When Cd3Zn2S5 in I-4m2 is calculated with PET-OMAD-S (machine-learned potential), the directionally averaged lattice thermal conductivity κ_L at room temperature is 11.25 W/m-K, the phonon thermal conductivity perpendicular to the c-axis at room temperature is 12.68 W/m-K and the mean phonon thermal conductivity κ_ph at room temperature, excluding phonon-isotope scattering is 11.81 W/m-K.

We ran r²SCAN+D4 on Ga6N4PAs in P3m1 and found that its formation energy is -0.35 eV/atom.

When ZrMoN2 in P-6 is calculated with DFT (r2SCAN) (remark: doubtful), the phonon contribution to the basal-plane electrical resistivity at room temperature is 41.14 μΩ cm, the phonon-limited resistivity along the c axis at room temperature is 65.53 μΩ cm, the λ_e-ph is 0.396 and the electron MFP at room temperature is 8.981 nm.

When Ti5Co in P4/mmm is calculated with hybrid DFT (HSE06), the magnetization M is 0.03 μ_B/atom.

We ran PET-OMAD-S (machine-learned potential) on GeSiC in Imm2 (uniaxially strained by -1.5% along [100]) and found that its cell volume per atom is 14.0 Å³/atom.

When Hg4SSeTe2 in P-42m is calculated with PET-OMAD-S (machine-learned potential), the formation energy is -0.15 eV/atom.

When ScPd2Cu in P4/mmm is calculated with DFT (r2SCAN), the room-temperature resistivity is 17.0 μΩ cm.

We ran SCAN on ZnSnP2 (zinc tin phosphide) in P-4m2 (biaxially strained by +1.6% in the (001) plane, cell otherwise fixed) and found that its calculated band gap is 0.71 eV. Experiment gives unstrained ZnSnP2 (I-42d) a band gap of 1.67 eV (295 K, band-to-band photoluminescence).